Calculated properties

* W2MoSi6 (001) surface in Immm, film 4.8 angstroms in thickness: DFT (LDA) density of states N(E) averaged over approximately E_F ± 0.2 eV 0.903 states/eV per atom
* Sb2Te3 in Immm, (100) surface, 6.5 Å film: DFT-r2SCAN (remark: doubtful) density of states N(E) averaged over approximately E_F ± 0.2 eV 0.385 states/eV per atom
* Co in Fm-3m, (110) surface, 3.7 Å film: DFT (LDA) density of states N(E) averaged over approximately E_F ± 0.2 eV 1.466 states/eV per atom, spin polarization P close to the Fermi level -80.28 %, largest atomic spin magnetic moment 1.924 μB
* AlCu (10-11) surface in R-3m, film 9.6 angstroms in thickness: rev-vdW-DF2 (remark: doubtful) density of states N(E) averaged over approximately E_F ± 0.2 eV 0.310 states/eV per atom
* hexagonal close-packed elemental magnesium (10-10) surface, film 11.0 angstroms in thickness: PBE+D3(BJ) density of states N(E) averaged over approximately E_F ± 0.2 eV 0.402 states/eV per atom
* elemental iron, slab model of the (111) surface, ~8 Å thick, outermost Fe replaced by Mn: DFT-PBE (remark: doubtful) density of states N(E) averaged over approximately E_F ± 0.2 eV 1.379 states/eV per atom
* tantalum disulphide in R-3m, nanosheet, 1L nanosheet: RPBE density of states N(E) averaged over approximately E_F ± 0.2 eV 0.492 states/eV per atom
* CoNiSnSi in P4mm: DFT (LDA) (remark: doubtful) density of states N(E) averaged over approximately E_F ± 0.2 eV 0.531 states/eV per atom
* aluminium (111) surface, film 11.5 angstroms in thickness: DFT (LDA) density of states N(E) averaged over approximately E_F ± 0.2 eV 0.425 states/eV per atom
* Co2NiSi6 in I4/mmm: r²SCAN+rVV10 density of states N(E) averaged over approximately E_F ± 0.2 eV 0.215 states/eV per atom
* tetragonal diiron arsenide (100) surface, film 3.7 angstroms in thickness: r²SCAN+rVV10 density of states N(E) averaged over approximately E_F ± 0.2 eV 0.725 states/eV per atom, spin polarization P close to the Fermi level -5.65 %, largest atomic spin magnetic moment 2.841 μB
* Ti5CN4 (010) surface in Immm, film 8.5 angstroms in thickness: DFT-PBE density of states N(E) averaged over approximately E_F ± 0.2 eV 0.375 states/eV per atom
* Al2Cu in C2/m, (100) surface, 13.4 Å film: DFT-r2SCAN density of states N(E) averaged over approximately E_F ± 0.2 eV 0.328 states/eV per atom
* TiRuO4 in Cmmm, (010) surface, 13.3 Å film: DFT-r2SCAN density of states N(E) averaged over approximately E_F ± 0.2 eV 0.314 states/eV per atom, spin polarization P close to the Fermi level -89.65 %, largest atomic spin magnetic moment 1.132 μB
* L10 iron palladium: DFT-r2SCAN density of states N(E) averaged over approximately E_F ± 0.2 eV 0.574 states/eV per atom, Fermi velocity averaged over the Fermi surface 5.357 10⁵ m/s, spin polarization P close to the Fermi level -55.05 %, largest atomic spin magnetic moment 3.172 μB [measured: ordered moment = 3.01 μB (for Fe, extrapolated from room temperature to 0 K, by neutron diffraction)]
* hcp copper (0001) surface, film 4.1 angstroms in thickness: MS2 density of states N(E) averaged over approximately E_F ± 0.2 eV 0.347 states/eV per atom